1. Cr$_3$Si in Pm$\bar{3}$n: BLYP atomic volume 11.9 Å3/atom [lab value: volume 11.81 Å³/atom (diffraction)]
2. Cu2NiSn in Fm-3m: PBEsol atomic volume 13.3 Å3/atom [lab value: volume 13.26 Å³/atom (diffraction)]
3. Ca$_2$CuO$_3$ in Immm: r²SCAN atomic volume 12.4 Å3/atom [lab value: volume 12.56 Å³/atom (diffraction)]
4. SrMn$_2$As$_2$ in P$\bar{3}$m1: r2SCAN+rVV10 atomic volume 22.9 Å3/atom